How well do first-principles methods describe cubic RbCdF3 (Pm-3m)?

Longitudinal speed of sound: calculated: PBEsol 4.379 km/s; LDA+U 4.614 km/s; SevenNet-0 (machine-learned potential) 4.253 km/s; r2SCAN 4.53 km/s | lab: 4.387 km/s (cubic perovskite, 298 K, Hill average of single-crystal elastic constants, ultrasonic pulse)
C12: calculated: r2SCAN 36.2 GPa; LDA+U 38.79 GPa; PBEsol 35.11 GPa; SevenNet-0 (machine-learned potential) 31.6 GPa | lab: 37.3 GPa
Lattice constant a: calculated: HSE06 4.457 Å; PBEsol 4.42 Å; PBE 4.5 Å; r2SCAN 4.428 Å | lab: 4.399 Å (cubic perovskite); 4.398 Å (cubic perovskite, x-ray diffraction)
Shear modulus: calculated: SevenNet-0 (machine-learned potential) 22.15 GPa; r2SCAN 26 GPa; PBEsol 24.18 GPa; LDA+U 26.58 GPa | lab: 25.7 GPa
Bulk modulus: calculated: SevenNet-0 (machine-learned potential) 54.04 GPa; PBEsol 62.33 GPa; LDA+U 74.65 GPa; r2SCAN 65.8 GPa | lab: 61.4 GPa (adiabatic)
C44: calculated: LDA+U 15.88 GPa; PBEsol 16.78 GPa; r2SCAN 18.4 GPa; SevenNet-0 (machine-learned potential) 16.64 GPa | lab: 20.4 GPa
C11: calculated: SevenNet-0 (machine-learned potential) 98.91 GPa; PBEsol 116.8 GPa; r2SCAN 124.8 GPa; LDA+U 146.4 GPa | lab: 109.6 GPa
Density: calculated: PBEsol 4.895 g/cm³; PBE0 4.83 g/cm³; HSE06 4.78 g/cm³; PBE 4.643 g/cm³; r2SCAN 4.92 g/cm³ | lab: 4.971 g/cm³ (perovskite (cubic), 298 K, X-ray)
Poisson's ratio: calculated: PBEsol 0.328; r2SCAN 0.32; LDA+U 0.341; SevenNet-0 (machine-learned potential) 0.32 | lab: 0.316 (perovskite (cubic), 298 K, Hill average from single-crystal constants, ultrasonic pulse)
Transverse speed of sound: calculated: PBEsol 2.214 km/s; LDA+U 2.267 km/s; SevenNet-0 (machine-learned potential) 2.189 km/s; r2SCAN 2.318 km/s | lab: 2.274 km/s (perovskite (cubic), 298 K, Hill average from single-crystal constants, ultrasonic pulse)